KBPO4F in Cc, monoclinic was studied in LDA, where its calculated largest eigenvalue gap in the neighborhood of the Fermi level equals 6.039 eV and its calculated energy gap between occupied and unoccupied states equals 6.039 eV.
Ca2MnSbO6 in C2/m, monoclinic was studied in AM05 (remark: not the ground state; doubtful), where its calculated largest eigenvalue gap in the neighborhood of the Fermi level equals 0.435 eV.
Within PBEsol, a W atom occupying a Li lattice site (WLi) in LiNbO2 (lithium niobite) in P63/mmc, hexagonal (1 in 8) is found to have a calculated largest eigenvalue gap in the neighborhood of the Fermi level of 0.572 eV and a calculated energy gap between occupied and unoccupied states of 0.000 eV.
indium aluminum antimonide (In5Al2Sb7) in Cm, monoclinic was studied in r2SCAN, where its calculated largest eigenvalue gap in the neighborhood of the Fermi level equals 0.462 eV and its calculated energy gap between occupied and unoccupied states equals 0.462 eV.
Within evGW@r2SCAN, a neutral Ga-on-In antisite (GaIn) (site 2 of 3) in ordered In0.6Ga0.4As0.8Sb0.2 in Cm, monoclinic (30-atom cell) is found to have a calculated largest eigenvalue gap in the neighborhood of the Fermi level of 0.414 eV and a calculated energy gap between occupied and unoccupied states of 0.414 eV.
Within HSE06, Pb6SnPTe6 in P1, triclinic (far pair) is found to have a calculated largest eigenvalue gap in the neighborhood of the Fermi level of 0.787 eV and a calculated energy gap between occupied and unoccupied states of 0.000 eV.
Ag2SiSeTe2 in Cm, monoclinic was studied in DD-r2SCANH, where its calculated largest eigenvalue gap in the neighborhood of the Fermi level equals 1.228 eV and its calculated energy gap between occupied and unoccupied states equals 1.228 eV.
A Ge atom occupying an As lattice site (GeAs) (site 1 of 2) in ordered RbAsS0.5Se1.5 in P1, triclinic (1 in 8) was studied in r2SCAN50, where its calculated largest eigenvalue gap in the neighborhood of the Fermi level equals 3.637 eV, its calculated energy gap between occupied and unoccupied states equals 3.637 eV, its cell spin magnetic moment equals 1 μB and its largest local magnetic moment (spin contribution) equals 0.210 μB.
A Pb atom occupying a Sn lattice site (PbSn) in ordered ZnSn0.5Si0.5O3 in C2, monoclinic (1 in 4) was studied in PBEsol+D3(BJ), where its calculated largest eigenvalue gap in the neighborhood of the Fermi level equals 1.578 eV and its calculated energy gap between occupied and unoccupied states equals 1.578 eV.
Within r2SCAN, a Bi atom occupying a Se lattice site (BiSe) in chalcopyrite CuBSe2 (12.5% Bi) is found to have a calculated largest eigenvalue gap in the neighborhood of the Fermi level of 1.138 eV and a calculated energy gap between occupied and unoccupied states of 0.000 eV.
An Al atom occupying a Zn lattice site (AlZn) (site 2 of 3) in Cd3Zn3S2Se4 in Cm, monoclinic (1 in 9) was studied in PBEsol, where its calculated largest eigenvalue gap in the neighborhood of the Fermi level equals 0.961 eV and its calculated energy gap between occupied and unoccupied states equals 0.000 eV.
A neutral missing O atom (VO) in strontium bismuth oxide (SrBi2O6) in P63/mcm, hexagonal (36-atom cell) was studied in HSE06, where its calculated largest eigenvalue gap in the neighborhood of the Fermi level equals 1.126 eV and its calculated energy gap between occupied and unoccupied states equals 1.126 eV. When undoped SrBi2O6 (P-31m) is measured, the optical gap is 2.0 eV (diffuse reflectance).
Within vdW-DF2, HfSn4S2Se8 in P3m1, trigonal is found to have a calculated largest eigenvalue gap in the neighborhood of the Fermi level of 0.407 eV and a calculated energy gap between occupied and unoccupied states of 0.407 eV.
Within PBE0, a Cd atom occupying an Al lattice site (CdAl) in GeAl2O4 in Ama2, orthorhombic (1 in 12) (remark: doubtful) is found to have a calculated largest eigenvalue gap in the neighborhood of the Fermi level of 2.814 eV.
An Au atom occupying a Ge lattice site (AuGe) in rutile germanium dioxide in P42/mnm, tetragonal (1 in 16) was studied in r2SCAN, where its calculated largest eigenvalue gap in the neighborhood of the Fermi level equals 0.908 eV and its calculated energy gap between occupied and unoccupied states equals 0.908 eV. In the lab, undoped GeO2 (rutile, P42/mnm) shows a band gap of 4.6 eV (single crystal, spectroscopic ellipsometry).
Within DD-RSH-CAM, a neutral missing Ca atom (VCa) (site 2 of 2) in calcium manganese tin selenide (Ca2MnSnSe4) in P2/m, monoclinic (32-atom cell) (remark: doubtful: the moment doesn't fit the electron count, so bands are partly filled on this k-mesh) is found to have a calculated largest eigenvalue gap in the neighborhood of the Fermi level of 1.904 eV, a calculated energy gap between occupied and unoccupied states of 0.000 eV, a cell spin magnetic moment of 19 μB and a largest local magnetic moment (spin contribution) of 4.670 μB.